A (100)-oriented surface of AuAsO3 (C2/m) (7.3 Å thin film) was studied in DFT-LDA (remark: doubtful: it includes the strain energy of another functional's geometry), where its E_surf equals 1.03 J m⁻².
Within HSE06 hybrid DFT, the (100) surface of Na4OI2 (I4/mmm) (9.3 Å film) is found to have an electron affinity χ of 1.95 eV.
Within DFT-LDA, the neutral arsenic vacancy (site 1 of 7) in ordered AlAs0.875Sb0.125 (Cm) (relative to the pure elements, supercell of 48 atoms) (remark: doubtful: it includes the strain energy of another functional's geometry) is found to have a defect formation enthalpy ΔHf of 4.02 eV.
A slab model of the (10-10) surface of GdPdSb (thickness ~8 Å, Pt replacing the outermost Pd atoms) was studied in r2SCAN meta-GGA, where its net magnetization equals 2.42 μ_B/atom.
The (110) surface of rutile MoO2 (P42/mnm) (13.1 Å film) was studied in HSE06 hybrid DFT, where its electron work function equals 4.61 eV. In the lab, MoO2 (P21/c) shows a work function of 5.9 eV (photoemission spectroscopy).
Within HSE06 hybrid DFT, neutral antisite mercury on the indium sublattice (next to 2 Hg and 4 Te) in In4HgTe3 (P2/c) (cell size N_atoms = 32) is found to have a D(E) averaged from about 0.4 eV below to about 0.4 eV above EF of 0.318 states/eV per atom.
A two-dimensional (2D) nanosheet of SiAsS (P-1) (2 layers thick) was studied in r2SCAN+D3(BJ), where its electron affinity χ equals 3.80 eV.
A substitutional phosphorus impurity at the oxygen site in orthorhombic inverse perovskite Sr3SiO (12.5% P substitution) was studied in HSE06 hybrid DFT, where its calculated width of the largest electronic gap close to EF equals 0.935 eV and its calculated energy gap between occupied and unoccupied states equals 0.000 eV. As measured, undoped Sr3SiO (Pnma) has a band gap of 0.84 eV (powder, diffuse reflectance).
Within DFT-LDA, PbCdSn2SeS3 (Cm) is found to have an enthalpy of formation of -0.64 eV per atom.
A (10-10)-oriented surface of TiNb2C (P6_3/mmc) (5.3 Å thin film) was studied in r2SCAN+SOC, where its electron work function equals 3.66 eV.
The (001) surface of Au3Sn2Ge2 (C2/m) (18.7 Å film) was studied in rev-vdW-DF2, where its electron work function equals 4.80 eV.
A two-dimensional (2D) nanosheet of YI3 was studied in HISS, where its electron affinity χ equals 3.47 eV.
CoB (I4_1/amd) was studied in HSE06 hybrid DFT, where its D(E) averaged from about 0.4 eV below to about 0.4 eV above EF equals 0.285 states/eV per atom.
Within DFT (PBEsol), a substitutional chromium impurity at the vanadium site in scheelite-type ScVO4 (1-in-4 replacement) is found to have a substitution energy E_sub of 2.40 eV.
A substitutional lead impurity at the silicon site in C54 TiSi2 (Fddd) (1-in-24 replacement) was studied in DFT (PBEsol), where its D(E) averaged from about 0.4 eV below to about 0.4 eV above EF equals 0.379 states/eV per atom.
Within HSE12s, a (100)-oriented surface of RuRhNi2 (I-4m2) (5.4 Å thin film) is found to have a D(E) averaged from about 0.2 eV below to about 0.2 eV above EF of 0.846 states/eV per atom.
A substitutional gold impurity at the copper site in SrCuGa2Al (I-4m2) (1-in-5 replacement) was studied in HSE06 hybrid DFT (remark: doubtful: it includes the strain energy of another functional's geometry), where its substitution energy E_sub equals -0.72 eV.
Within vdW-DF3-opt1, Ca5LaN4 (C2/m) is found to have a D(E) averaged from about 0.2 eV below to about 0.2 eV above EF of 0.236 states/eV per atom.
A (001)-oriented surface of AlSiP3 (Pnma) (6.1 Å thin film) was studied in r2SCAN+D3(BJ), where its electron affinity χ equals 3.92 eV.
A substitutional bismuth impurity at the zirconium site in MgZrF6 (Fm-3m) (1-in-4 replacement) was studied in r2SCAN+rVV10, where its substitution energy E_sub equals 9.32 eV.
A neutral B interstitial in In3Sn (P4/mmm) (32-atom cell, In-rich) was studied in HSE06 hybrid DFT (remark: doubtful: it includes the strain energy of another functional's geometry), where its defect formation enthalpy ΔHf equals 2.25 eV.
The (100) surface of LaMnFeSi2 (I-4m2) (5.9 Å film) was studied in DFT (PBEsol), where its D(E) averaged from about 0.2 eV below to about 0.2 eV above EF equals 0.761 states/eV per atom, its near-EF spin polarization equals -2.15 % and its maximum atom-resolved spin moment equals 2.631 Bohr magnetons.
A (100)-oriented surface of MoNi8 (I4/mmm) (7.4 Å thin film) was studied in DFT (PBEsol), where its net magnetization equals 0.25 μ_B/atom.
SnTiS2Te2 (Imm2) was studied in DFT (PBEsol), where its cell volume per atom equals 26.5 Å³ per atom.
Within DFT (PBEsol), a (100)-oriented surface of CaLa2O2 (I4/mmm) (8.2 Å thin film) (remark: doubtful) is found to have a D(E) averaged from about 0.2 eV below to about 0.2 eV above EF of 0.835 states/eV per atom.
Within r2SCAN meta-GGA, orthorhombic PdS2 (Pbca) (remark: doubtful: it includes the strain energy of another functional's geometry) is found to have an enthalpy of formation of -0.36 eV per atom. In experiments on it, the formation enthalpy is -18.7 kcal/mol (298 K).
Within TASK, a substitutional boron impurity at the silicon site in gittinsite (CaZrSi2O7) (1-in-6 replacement) is found to have a calculated width of the largest electronic gap close to EF of 4.678 eV and a calculated energy gap between occupied and unoccupied states of 1.142 eV.
Within DFT (PBEsol), a (100)-oriented surface of Mo2CoNi (I4/mmm) (3.7 Å thin film) is found to have a maximum atom-resolved spin moment of 0.000 Bohr magnetons.
A substitutional vanadium impurity at the zirconium site in ZrTaO4 (P-1) (1-in-6 replacement) was studied in DFT (PBEsol), where its D(E) averaged from about 0.4 eV below to about 0.4 eV above EF equals 0.408 states/eV per atom, its near-EF spin polarization equals 1.02 % and its maximum atom-resolved spin moment equals 1.915 Bohr magnetons.
Within r2SCAN+SOC, neutral antisite indium on the strontium sublattice in SrPt2ZnIn (I-4m2) (relative to the pure elements, supercell of 25 atoms) (remark: doubtful: it includes the strain energy of another functional's geometry) is found to have a defect formation enthalpy ΔHf of 2.08 eV.
SrCaPd2Ag2 (Imm2) was studied in HSE12, where its D(E) averaged from about 0.4 eV below to about 0.4 eV above EF equals 0.252 states/eV per atom and its mixing energy relative to CaPdAg and SrPdAg in the Imma structure equals 1.794 meV/atom.
Within optB86b-vdW, KAgOsCl6 (P312) is found to have a maximum atom-resolved spin moment of 1.345 Bohr magnetons.